Simulation summary

formula & space group & system & theory & remark & result & lab value \\
\hline
ordered In$_{0.5}$Al$_{0.5}$N & P3m1 & - & r²SCAN & - & electron band mass 0.17 mₑ & - \\
ordered W$_{0.5}$Mo$_{0.5}$SSe & P-6m2 & under biaxial strain of +3.6% in the (0001) plane, other dimensions fixed & GFN1-xTB (tight binding) & doubtful: it relaxed to a cell whose proportions differ from the given one's by over 8% & calculated band gap 0.06 eV & W0.5Mo0.5SSe (alloy, P63/mmc): optical gap = 1.74 eV (nanostructure, UV-Vis absorbance) \\
InBN2 & R3m & at 2.5 GPa & GGA-PBEsol & - & harmonic average of the effective mass of holes over crystal directions 0.351 mₑ & - \\
hexagonal WSi2 & P6222 & - & HSE & - & calculated direct band gap 1.130 eV & - \\
TaTiCSi & R3m & - & GGA-PBE & - & formation enthalpy -0.60 eV atom⁻¹ & - \\
VSnS$_{4}$ & Imma & - & r²SCAN & - & total magnetic moment per atom 0.19 μB/atom & - \\
BiTe & P-3m1 & - & PET-OMAD-S+D3(BJ) (machine-learned potential) & - & V/N 31.6 Å³ per atom & volume = 33.89 Å³/atom (diffraction) \\
WNi & P4/mmm & (001) plane strained biaxially by -1.2% & GGA-PBEsol & without LO-TO splitting & highest optical phonon frequency at Γ 236 cm-1 & - \\
Ti$_{4}$ZnPbC$_{2}$ & P-6m2 & - & vdW-DF2 & - & formation enthalpy -0.55 eV atom⁻¹ & - \\
BaAl4 & I4/mmm & at 2 GPa & r²SCAN & - & electronic density of states near the Fermi level (within about 0.2 eV) 0.245 states/eV per atom; temperature of fusion (T$_{fus}$) 1465 K & BaAl4 (I4/mmm) at ambient pressure: melting point = 1377 K (thermal analysis) \\
BiSbS3 & Immm & - & LDA & doubtful: it relaxed to a cell whose proportions differ from the given one's by over 8% & V/N 23.6 Å³ per atom & - \\
Ti$_{4}$AlC$_{2}$Bi & P-6m2 & - & PET-MAD-S 1.6 (machine-learned potential) & - & second-order elastic constant C$_{44}$ 57.74 GPa; Hill-averaged Poisson ratio 0.247; longitudinal wave velocity of the polycrystalline aggregate 6.028 km/s; transverse sound velocity v$_{t}$ of the polycrystalline aggregate 3.495 km/s; Debye temperature from elastic constants 468.6 K & - \\